First-principles data

| Formula | Symmetry | lab value | Method | Result |
|---|---|---|---|---|
| BaCs2O7Pu2 | I4/mmm | - | r2SCAN | in-plane electron effective mass m*_ab 17 m_e |
| LaO6ScTc | C2 | - | r2SCAN | electron effective mass at 7° from the normal to the ab plane 3.9 m_e; effective electron mass at 7° to the a direction 5.9 m_e; electron effective mass along b 14 m_e |
| Mg3PdO2(BO3)2 | C2/m | - | r2SCAN | electron effective mass along b 5.2 m_e; m_e* at 13° from c 34 m_e |
| C17H13AgClN3O4S | P-1 | - | r2SCAN+rVV10 | electron effective mass at 19° from the normal to the ab plane 0.64 m_e; effective electron mass at 17° to the a direction 1.9 m_e |
| AlB2CeO6 | R-3 | - | r2SCAN+U | in-plane electron effective mass m*_ab 7.7 m_e; conduction-band effective mass along c 5.4 m_e |
| BiGaIn2S6 | P2_1/m | - | r2SCAN+rVV10 | electron effective mass along b 0.33 m_e; effective electron mass at 3° to the a direction 0.56 m_e; electron effective mass at 3° from the normal to the ab plane 0.86 m_e |
| AcCsLi2Sb2 | P-3m1 | - | r2SCAN+rVV10 | in-plane electron effective mass m*_ab 0.39 m_e; conduction-band effective mass along c 1.1 m_e |
| Pb2Nb2O3(SeO3)4 | C2/c | - | r2SCAN | electron effective mass at 17° from the normal to the ab plane 10 m_e; effective electron mass at 17° to the a direction 15 m_e; electron effective mass along b 31 m_e |
| Cs2P4SiZn3 | C222 | - | r2SCAN | conduction-band effective mass along c 0.19 m_e; m_e*[100] 0.19 m_e; electron effective mass along b 21 m_e |
| CsRb3S8W2 | P-3m1 | - | r2SCAN+rVV10 | in-plane electron effective mass m*_ab 1.6 m_e; conduction-band effective mass along c 3.0 m_e |
| AgGaSe3Zn | Cm | - | r2SCAN+rVV10 | electron effective mass along b 0.094 m_e; electron effective mass at 21° from the normal to the ab plane 0.12 m_e; effective electron mass at 21° to the a direction 0.13 m_e |
| AgF6MgRu | P-31c | - | r2SCAN | in-plane electron effective mass m*_ab 21 m_e |
| S2O6I2F2 | P212121 | - | r2SCAN+rVV10 | conduction-band effective mass along c 5.3 m_e; electron effective mass along b 5.5 m_e; m_e*[100] 12 m_e |
| β-manganese pyrovanadate | - | - | r2SCAN+U | effective electron mass at 27° to the a direction 1.3 m_e; electron effective mass at 27° from the normal to the ab plane 4.1 m_e; electron effective mass along b 4.3 m_e |
| F8SnSr2 | C2/m | - | r2SCAN | electron effective mass along b 0.67 m_e; electron effective mass at 28° from the normal to the ab plane 0.73 m_e; electron mass 7° off the [10−1] direction 0.99 m_e |
| CuFeO7P2 | P1 | - | r2SCAN+U | electron effective mass at 36° from the normal to the ab plane 2.6 m_e; effective electron mass at 34° to the a direction 17 m_e |
| AsH3NNaO3 | P6_3 | - | r2SCAN | in-plane electron effective mass m*_ab 0.49 m_e; conduction-band effective mass along c 0.51 m_e |
| KZnScS3 | Cmcm | - | r2SCAN | m_e*[100] 0.53 m_e; conduction-band effective mass along c 1.5 m_e; electron effective mass along b 7.0 m_e |
| C7H6N2O8 | C2 | - | r2SCAN+rVV10 | electron effective mass along b 4.1 m_e; m_e* at 10° from c 6.7 m_e; effective electron mass at 10° to the a* axis 14 m_e |
| CrN4Sr3 | Pbca | - | r2SCAN | m_e*[100] 1.0 m_e; conduction-band effective mass along c 1.6 m_e; electron effective mass along b 3.9 m_e |
| Na2Se3Tl2 | C2/m | - | r2SCAN+rVV10 | electron effective mass at 21° from the normal to the ab plane 0.19 m_e; electron effective mass along b 1.0 m_e; electron mass 3° off the [10−1] direction 2.2 m_e |
| bismuth tellurochloride | P3m1 | BiTeCl (P63mc): electron mass 0.2 m_e (doped, in the basal plane, Shubnikov-de Haas oscillations), electron mass 0.191 m_e (doped, in the basal plane, Shubnikov-de Haas oscillations) | r2SCAN+rVV10 | in-plane electron effective mass m*_ab 0.16 m_e; conduction-band effective mass along c 0.84 m_e |
| Cl2ErI | C2/m | - | r2SCAN+rVV10 | [101]-direction electron mass 0.68 m_e; electron effective mass along b 0.72 m_e; electron mass 3° off the [10−1] direction 2.2 m_e |
| AlCsP2S4Se3 | C2 | - | r2SCAN+rVV10 | electron mass 8° off the [101] direction 0.33 m_e; electron effective mass along b 2.8 m_e; electron mass 22° off the [10−1] direction 3.7 m_e |